Simulation summary

With DD-RSH-CAM, we obtain for the point defect Rb_i^{×} in VLiRb2O4 (space group Cmc2_1) (32-atom cell) (remark: doubtful) a computed max. energy gap near E_F of 5.649 eV and a computed energy separation between the highest filled and lowest empty states of 5.649 eV. Measurements on undoped VLiRb2O4 (orthorhombic Cmc21) find a band gap of 3.8 eV (powder, UV-vis-NIR diffuse reflectance).
Calculations on a (110)-oriented surface of Zn2AuPt3 (space group P4/mmm) (8.0 Å film) with r2SCAN meta-GGA yield a surface energy of 1.6 J m⁻².
With r2SCAN meta-GGA, we obtain for a (010)-oriented slab of Cu5Pd6Ge (about 13 Å thick (on the ordered crystal's own axes)) a density of states N(E) averaged over approximately E_F ± 0.2 eV of 0.299 states/eV per atom.
Calculations on Zr substituting for Ca in CaAl2O4 (space group P21/m) (1 in 4) with DFT-LDA yield a total spin magnetic moment of the cell of 1.999 μ_B and a maximum spin magnetic moment on a single atom of 1.246 μ_B.
Calculations on GeSiO4 (space group Pmmm) with HSE06 hybrid DFT yield an average volume per atom of 9 Å³/atom.
Calculations on Ba2Sb2O7 (space group Cmcm) with MACE-MPA-0 (machine-learned potential) yield a Debye temperature Θ_D from the average sound velocity of 349.2 K.
With HSE06 hybrid DFT, we obtain for a (010)-oriented surface of Pb4SSe3 (space group C2/m) (8.6 Å film) a surface energy of 0.2 J m⁻².
With GGA-PBEsol, we obtain for Cd2ZnLi3Rb3S6 (space group F222) a formation energy from the elements of -1.1 eV atom⁻¹.
Calculations on the point defect Cu_Ir in AlCoIrTi (space group P4mm) (1 in 8) with HSE06 hybrid DFT (remark: doubtful: it includes the strain energy of another functional's geometry) yield a substitution energy E_sub of 1.5 eV.
With MACE-MPA-0 (machine-learned potential), we obtain for the point defect Os_Fe (next to 4 Fe and 4 Si) in D03 triiron silicide (1 in 24) a substitution energy E_sub of 0.5 eV.
With GGA-PBEsol, we obtain for the point defect Cd_In (site 1 of 2) in In2LaCsI6 (space group R3) (12.5% Cd) (remark: doubtful: the moment doesn't fit the electron count, so bands are partly filled on this k-mesh) a total spin magnetic moment of the cell of 0.744 μ_B and a maximum spin magnetic moment on a single atom of 0.281 μ_B.
With r2SCAN meta-GGA, we obtain for Cu3AgTi2 (space group P3m1) an average volume per atom of 14 Å³/atom.
Calculations on the point defect Ti_Hf^{×} (next to 2 C and 4 N) in HfTiCN (space group Pmm2) (32-atom cell) with HSE12s yield a density of states N(E) averaged over approximately E_F ± 0.4 eV of 0.233 states/eV per atom.
With mBEEF, we obtain for Pd4PtMg (space group Cmmm) a density of states N(E) averaged over approximately E_F ± 0.2 eV of 0.938 states/eV per atom.
With HISS, we obtain for the point defect Vac_Sr^{×} in Pd3SrSi (space group P4/nmm) (40-atom cell) a density of states N(E) averaged over approximately E_F ± 0.4 eV of 0.307 states/eV per atom.
With HSE06 hybrid DFT, we obtain for the point defect Ga_In (site 2 of 2) in AlIn3Sb4 (space group I-42m) (1 in 12) a computed max. energy gap near E_F of 0.787 eV and a computed energy separation between the highest filled and lowest empty states of 0.787 eV.
Calculations on Mn6B2Si (space group Immm) with HSE06 hybrid DFT yield a density of states N(E) averaged over approximately E_F ± 0.4 eV of 0.573 states/eV per atom.
With DFT-LDA, we obtain for Al substituting for Ga (next to 6 Cr, 4 Ga and 4 Mn) in Cr3MnGa2 (space group P4mm) (1 in 8) a density of states N(E) averaged over approximately E_F ± 0.4 eV of 0.805 states/eV per atom.
Calculations on TaNi2AlGe2 (space group I4mm) with GGA-PBEsol yield an average volume per atom of 13 Å³/atom.
Calculations on a (010)-oriented surface of Ni5Si2 (space group Cccm) (11.0 Å film) with DFT-LDA yield a WF of 4.7 eV.
Calculations on the point defect Vac_Pd^{×} (site 2 of 4) in Bi2Pd5 (space group P-1) (28-atom cell) with GGA-PBEsol yield a density of states N(E) averaged over approximately E_F ± 0.4 eV of 0.498 states/eV per atom.
Calculations on Ni3V (space group Pmmn) with DFT-LDA yield a density of states N(E) averaged over approximately E_F ± 0.2 eV of 0.842 states/eV per atom.
With HISS, we obtain for ZnHf2C (space group P6_3/mmc) a density of states N(E) averaged over approximately E_F ± 0.2 eV of 0.340 states/eV per atom.
With r2SCAN meta-GGA, we obtain for the point defect Ga_Sn (next to 4 S and 2 Te) in PtSn3S6Te2 (space group Cm) (1 in 12) a substitution energy E_sub of 0.1 eV.
Calculations on a (110)-oriented surface of Fe4MnHf5 (space group P4/mmm) (8.8 Å film) with r2SCAN+rVV10 yield a density of states N(E) averaged over approximately E_F ± 0.2 eV of 0.670 states/eV per atom, a DOS spin polarization near E_F of -31.00 % and a maximum spin magnetic moment on a single atom of 3.487 μ_B.
Calculations on Mn4C (space group Pm-3m) with MACE-MPA-0 (machine-learned potential) yield an average volume per atom of 11 Å³/atom.
Calculations on a neutral O vacancy (4-fold site) in KVS2O8 (space group R-3) (36-atom cell, from the pure elements) with HSE06 hybrid DFT (remark: doubtful: it includes the strain energy of another functional's geometry) yield an energy of formation of 2.8 eV.
Calculations on a neutral C vacancy (next to 1 Nb, 3 Ta and 2 V) in VTa2NbC4 (space group I-4m2) (32-atom cell) with r2SCAN meta-GGA yield a mean outward NN displacement Δr around the defect of 0.085 Å and a maximum host-atom displacement Δr_max of 0.115 Å.
With GGA-PBEsol, we obtain for a (010)-oriented surface of Al3Cu2CoZrSc2 (space group Amm2) (17.0 Å film) a density of states N(E) averaged over approximately E_F ± 0.2 eV of 0.907 states/eV per atom.
With GGA-PBEsol, we obtain for Pt2CuAl (space group I4/mmm) an elastic stiffness coefficient c13 of 191.1 GPa, an elastic stiffness coefficient c33 of 265.6 GPa, an elastic stiffness coefficient c44 of 104.4 GPa, an isotropic Poisson ratio (VRH) of 0.335, a longitudinal sound velocity v_l (polycrystalline) of 4.748 km/s and a transverse wave speed c_T in a polycrystalline solid of 2.364 km/s.
With PET-MAD-S 1.6 (machine-learned potential), we obtain for SrCa2Ir (space group Cmcm) a bulk modulus B_0 of 27 GPa.
With GGA-PBEsol, we obtain for a (100)-oriented surface of AlRh2Ta (space group I4/mmm) (8.1 Å film) a density of states N(E) averaged over approximately E_F ± 0.2 eV of 0.683 states/eV per atom.